{"compound": "Mn2TaAs2F3", "space_group": "C2", "method": "DFT-HSE06", "calculated least direct gap [eV]": 1.51}
{"compound": "Be2 Ca1 Ge1 Si1", "space_group": "No. 107", "system": "no spin", "method": "DFT-r2SCAN", "density [g/cm³]": 3.40, "cohesive energy [eV/atom]": 3.92, "states at Fermi level [per eV per atom]": 0.20}
{"compound": "Cr2 La2 O3 S2", "space_group": "No. 139", "method": "DFT-r2SCAN", "energy of formation [eV per atom]": -2.52}
{"compound": "hafnium cobalt beryllium silicide Hf2Co3BeSi4", "space_group": "No. 115", "method": "DFT-r2SCAN", "net moment [μB per atom]": 0.00}
{"compound": "Th13Co8Au6Pb13", "space_group": "R3", "method": "DFT-r2SCAN", "volume [Å³ per atom]": 25.4}
{"compound": "B2 O6 Tl2 Zr1", "space_group": "No. 147", "method": "r2SCAN+rVV10", "shear modulus [GPa]": 23, "Young's modulus [GPa]": 56}
{"compound": "niobium bromide NbBr5", "space_group": "No. 12", "expt.": "NbBr5 (orthorhombic, Pbam): density 4.44 g/cm³ (calculated from X-ray cell)", "method": "r2SCAN+rVV10", "density [g/cm³]": 4.39, "energy above competing phases [meV/atom]": 6, "cohesive energy [eV/atom]": 3.37}
{"compound": "Sr-Ir-In compound SrIrIn", "space_group": "No. 62", "system": "no spin", "method": "DFT-r2SCAN", "density [g/cm³]": 9.18, "cohesive energy [eV/atom]": 4.22, "states at Fermi level [per eV per atom]": 0.42}
{"compound": "Cs-K-Pb compound Cs3K4Pb8", "space_group": "No. 166", "method": "DFT-r2SCAN", "largest atomic moment [μB]": 0.04, "magnetisation [T]": 0.01, "size of the spin polarisation at Fermi level [%]": 23}
{"compound": "Li4AgI5", "space_group": "I-4", "method": "an optimally tuned hybrid (PBE-based)", "tuned share of exact exchange at short range [%]": 53.2, "spread of the Wannier function that it's tuned on [Å²]": 2.28}
{"compound": "lithium tungsten oxide Li2WO4", "space_group": "No. 82", "expt.": "Li2WO4 (C2/c): volume 10.36 Å³/atom (diffraction)", "method": "DFT-PBE", "volume [Å³ per atom]": 14.1}
{"compound": "Cs1 Ga27 Ge25 Te26", "space_group": "No. 1", "system": "no spin", "method": "r2SCAN+rVV10", "bulk modulus [GPa]": 15}